Crystal	Symmetry	Case	Method	Remark	Result	observed
Ba2PdAu6Si	R-3m	neutral Ba vacancy, 30-atom cell	r2SCAN+D3(BJ)-ATM	-	D(E) averaged from about 0.4 eV below to about 0.4 eV above EF 0.316 states/eV per atom	-
Bi2S2Te	R-3m	sheet, 1 layer	HSE06+D3	-	calculated minimum direct band gap 1.907 eV	-
In2Te	P-3m1	(0001) slab, 11.0 Å film	MGGAC	-	D(E) averaged from about 0.2 eV below to about 0.2 eV above EF 0.391 states/eV per atom	-
Mg2YSi2	P4/mmm	neutral magnesium vacancy (V_Mg) (site 2 of 2), 30-atom cell, from the pure elements	HSE06	doubtful: it includes the strain energy of another functional's geometry	formation energy E_f 0.9 eV	-
Ni5SbGe2S8	I-4m2	far pair	r2SCAN	-	D(E) averaged from about 0.4 eV below to about 0.4 eV above EF 0.677 states/eV per atom	-
ordered GaSe0.25S0.75	C2/m	-	rVV10	without LO-TO splitting	maximum zone-center phonon frequency (no LO-TO splitting) 342 cm-1	-
Mn3SnC	Pm-3m	-	PBEsol	-	D(E) averaged from about 0.4 eV below to about 0.4 eV above EF 0.812 states/eV per atom; electron spin polarization in an energy window around EF -29.81 %; largest local magnetic moment (spin contribution) 0.965 μ_B	ordered moment 2.3 μB (for Mn, give or take 0.1, the larger of two different Mn moments, at 6 K, by neutron diffraction, on a powder)
ScHf2N3	P-3m1	-	PBEsol	-	second-order elastic constant C33 464.2 GPa; second-order elastic constant C44 196.0 GPa; VRH Poisson's ratio 0.218; longitudinal wave velocity of the polycrystalline aggregate 6.753 km/s; S-wave velocity of the polycrystalline material 4.056 km/s; elastic Debye temperature θD 595.2 K	-
LaTiPt2Zn	I-4m2	(100) slab, 6.0 Å film	PBEsol	-	surface formation energy 1.5 J/m²	-
V14MoIr	P4/mmm	neutral vanadium vacancy (Vac_V) (site 3 of 5), 32-atom cell, from the pure elements	r2SCAN+SOC	doubtful: it includes the strain energy of another functional's geometry	formation energy E_f 2.3 eV	-
GeP	R-3m	2D form, 1 layer	MS1	-	calculated band-gap energy 1.7 eV	bulk GeP (C2/m): band gap 0.9 eV
PtCu2	P-3m1	(11-20) slab, 5.3 Å film	MEAM (force field)	-	surface formation energy 1.7 J/m²	-
MnCuO2	I4122	-	HSE06	-	maximum phonon frequency at Γ (simulation cell) 705.8 cm-1; largest local magnetic moment (spin contribution) 3.411 μ_B	MnCuO2 (triclinic, magnetically ordered, P-1): ordered moment 3.05 μB (powder, for Mn, earlier neutron diffraction)
Li4CuNBr2	Immm	(100) slab, 5.5 Å film	HISS+SOC	-	calculated band-gap energy 0.6 eV	-
SrPtSb	P-6m2	(11-20) slab, 9.0 Å film	MS-B86bl	-	D(E) averaged from about 0.2 eV below to about 0.2 eV above EF 0.689 states/eV per atom	-
CaWO4	C2/c	substitutional sulfur impurity at the oxygen site (S_O), 1 in 16	r2SCAN	-	calculated largest gap near EF 3.162 eV; calculated energy gap between occupied and unoccupied states 3.162 eV	-
Ba5Bi2OTe	P4/mmm	substitutional iodine impurity at the tellurium site (I_Te), 1 in 4	r2SCAN	doubtful	ΔE_sub 0.6 eV	-
La2PtCu3	Fmmm	substitutional silver impurity at the platinum site (Ag_Pt), 1 in 6	PBEsol	-	ΔE_sub 1.5 eV	-
Sr2ScRuO6	R-3	neutral strontium vacancy (V_Sr), 30-atom cell	r2SCAN	not the ground state; doubtful: the moment doesn't fit the electron count, so bands are partly filled on this k-mesh	calculated largest gap near EF 0.382 eV	-
ScInAl2N4	C2/m	(010) surface, 4.6 Å film	HISS	doubtful: the run may have ended in a false, metastable or unconverged electronic or spin state	calculated band-gap energy 0.0 eV	-
CoPt3	Pm-3m	substitutional lead impurity at the platinum site (Pb_Pt), 1 in 24	HSE12	-	D(E) averaged from about 0.4 eV below to about 0.4 eV above EF 0.399 states/eV per atom; electron spin polarization in an energy window around EF -2.01 %; total magnetization of the cell 27.25 μ_B; largest local magnetic moment (spin contribution) 2.539 μ_B	-
L12 TaRh3	-	-	r2SCAN	-	volume per atom 14 Å3/atom	volume 14.38 Å³/atom (diffraction)
Cu6TaVTe8	P-4m2	substitutional antimony impurity at the tellurium site (Sb_Te) (next to 3 Cu and 1 V), 12.5% Sb	MN15-L	-	calculated largest gap near EF 0.752 eV; calculated energy gap between occupied and unoccupied states 0.000 eV	-
MgGaAlO4	C2/m	substitutional cadmium impurity at the gallium site (Cd_Ga), 1 in 6	MACE-MPA-0+D3(BJ) (machine-learned potential)	-	ΔE_sub 3.3 eV	-
rock-salt CaO	-	substitutional palladium impurity at the calcium site (Pd_Ca), 1 in 16	r2SCAN	-	total magnetization of the cell 2 μ_B; largest local magnetic moment (spin contribution) 1.278 μ_B	-
CeAl2Ge2	P-3m1	(11-20) slab, 6.4 Å film	optB86b-vdW+SOC	-	net magnetic moment μ 0.2 μ_B/atom	-
Al5GaAsP5	R3	-	r2SCAN	-	volume per atom 21 Å3/atom	-
cation-ordered orthorhombic ZnTiN2	-	(010) slab, 13.0 Å film	PET-OMAD-S (machine-learned potential)	-	surface formation energy 1.7 J/m²	-
Ta3MoVSe10	R3m	-	HSE06	-	largest local magnetic moment (spin contribution) 1.313 μ_B	-
Zr4CuC2N	R-3m	neutral N-on-C antisite, 32-atom cell, from the pure elements	r2SCAN	doubtful: the cells may differ in a second way, such as a distortion that only some of them made, so their differences needn't come from the stated change	formation energy E_f -1.9 eV	-
TiPd4Al3	R-3m	-	PBEsol	-	lowest Γ-point phonon frequency excluding acoustic modes (imaginary reported as negative) 59.32 cm-1	-
Zr4RuPd	P4/mmm	neutral zirconium vacancy (V_Zr) (13-fold site), 24-atom cell, from the pure elements	optB88-vdW	doubtful: it includes the strain energy of another functional's geometry	formation energy E_f 3.5 eV	-